Simulation summary

1. hexagonal Hf3Nb2Si3(0001) slab [P6_3/mcm, hexagonal]: r²SCAN E_surf 2.23 J m-2
2. Ir [P-3m1], face: (0 1 4): r²SCAN ⟨γ⟩_Wulff 2.58 J m-2, surface area fraction of the dominant form on the equilibrium crystal shape 30 %, degree of flatness of the equilibrium particle shape 1.08, elongation ratio of the Wulff shape 1, particle sphericity from the Wulff construction 0.91, formation energy of a 5-nanometer particle 0.318 eV/atom
3. orthorhombic vanadium monoxide [Pmmn, orthorhombic]: r²SCAN ΔH_f -2.25 eV/atom [expt.: VO (Fm-3m): formation enthalpy -432 kJ/mol, or -2.239 eV/atom (298 K)]
4. tetragonal Ba6Sc2HfNbO12Br2 [P4mm, tetragonal]: r2SCAN+rVV10 calculated electronic band gap 0.00 eV
5. Sr2Ag(BO3)2 [C2/m]: r²SCAN site magnetic moment (max.) 0.32 Bohr magnetons, J_s 0.00 T, ferromagnetic stabilization energy relative to the lowest competing magnetic order -31 meV per magnetic atom
6. orthorhombic BaVO3Cl(001) slab [Pnma, orthorhombic]: r²SCAN E_surf 0.33 J m-2
7. hexagonal Ni4As3P2 [P-6m2, hexagonal]: r²SCAN total magnetic moment per atom 0.00 μ_B/atom
8. orthorhombic Sn4NbO6 [P2_12_12, orthorhombic]: r²SCAN mean atomic volume 20.7 Å³/atom
9. tetragonal Pd4Zn3Si [P4/mmm, tetragonal]: PBEsol bulk modulus B 172 GPa
10. monoclinic Sb2Si2O7 [C2/m, monoclinic]: r²SCAN total magnetic moment per atom 0.00 μ_B/atom
11. cubic strontium aluminum niobate [Fm-3m, cubic]: r2SCAN's harmonic phonons, and in part a learned potential's expansion of a structure that it relaxed and DFT didn't ΔE_g(ZPR) with r²SCAN phonons -517 meV, vibrational correction to the static bandgap at 300 K from r2SCAN lattice dynamics -575 meV, slope of E_g(T) near 300 K with phonons from r2SCAN -0.427 meV/K
12. rhombohedral LaBN2 [R-3c, rhombohedral]: HSE06 calculated direct band gap 3.09 eV, calculated fundamental gap including spin–orbit effects 3.06 eV, theoretical density 5.71 g cm⁻³, ΔE vs. competing phases 11 meV atom⁻¹
13. orthorhombic TiTaAl2(100) slab [Pmmn, orthorhombic]: r²SCAN E_surf 1.87 J m-2
14. gadolinium zirconate pyrochlore(111) slab: r²SCAN (remark: may be polar) E_surf 1.50 J m-2
15. orthorhombic Cs2Rb2PdTe2Cl2(010) slab [Pbam, orthorhombic]: r2SCAN+rVV10 E_surf 0.40 J m-2
16. rhombohedral ordered Ge0.5Si0.5 [R-3m, rhombohedral]: r²SCAN calculated electronic band gap 0.54 eV [expt.: Ge0.5Si0.5 (alloy, amorphous): optical gap 1.45 eV (film, hydrogenated a-Si,Ge:H, about 50 at.% Ge, glow discharge, Tauc plot)]
17. rhombohedral gadolinium oxide [R-3m, rhombohedral]: r²SCAN shear modulus of elasticity 32 GPa, Young's modulus 89 GPa [expt.: Gd2O3 (C2/m): shear modulus 58.8 GPa (polycrystal, room-temperature moduli extrapolated linearly to zero porosity); Gd2O3 (phase not stated): Young's modulus 124 GPa (ceramic, containing about 2% Tb, sintered at 1500 C)]
18. tetragonal KGaSe2(110) slab [I4/mcm, tetragonal]: r2SCAN+rVV10 E_surf 0.33 J m-2
19. Y2BiSb [P4/mmm], (001) surface, sites: 1: RPA, on RPBE's structures H adsorption energy (RPA) 0.98 eV, E_ads^RPA(CO) -0.41 eV, ΔE_H* − ΔE_CO* at the RPA level 1.39 eV
20. Li2In [P6/mmm], compare: structure: LDA against the same structure total energy in the local density approximation minus that of the lower structure in the attempt's report 23 meV atom⁻¹
21. tetragonal Ba4SrAu2O8 [I4/mmm, tetragonal]: r²SCAN mean atomic volume 17.1 Å³/atom
22. trigonal Mg6PdTi5Br36 [P321, trigonal]: HSEsol calculated electronic band gap 2.31 eV
23. triclinic GdYBiSc3O6(O2)3 [P1, triclinic]: r²SCAN ΔH_f -2.74 eV/atom
24. orthorhombic Pt11Ge6(001) slab [C222, orthorhombic]: r²SCAN E_surf 1.18 J m-2
25. monoclinic Ca2HoTaO6 [P2_1/c, monoclinic]: HSE06 (remark: 4f levels left out) calculated electronic band gap 5.72 eV
26. trigonal NaHf4C18S8 [P3m1, trigonal]: r2SCAN+rVV10 theoretical density 4.17 g cm⁻³, ΔE vs. competing phases 27 meV atom⁻¹, E_coh 6.90 eV/atom, DOS at the Fermi level 0.17 per eV per atom
27. orthorhombic RuTaO4 [Cmmm, orthorhombic]: r²SCAN (remark: the magnetic order is undecided) total magnetic moment per atom 0.17 μ_B/atom
28. orthorhombic In3SbAs2 [Cmc2_1, orthorhombic]: r2SCAN+rVV10 bulk modulus B 55 GPa
29. triclinic Cr8Se13(110) slab [P-1, triclinic]: RPBE RPBE adsorption energy of H -0.04 eV, OH adsorption energy (RPBE) 0.53 eV, H adsorption energy minus OH adsorption energy (RPBE) -0.57 eV
30. 1T-Ta2CS2 [P-3m1]: r2SCAN+rVV10 theoretical density 9.08 g cm⁻³, ΔE vs. competing phases 14 meV atom⁻¹, E_coh 7.19 eV/atom, DOS at the Fermi level 0.26 per eV per atom
31. Ba2ZnUO6 [Fm-3m], (100) surface: r²SCAN E_surf 0.96 J m-2
32. monoclinic silver carbonate(10-1) slab [P2_1/m, monoclinic]: r²SCAN E_surf 0.19 J m-2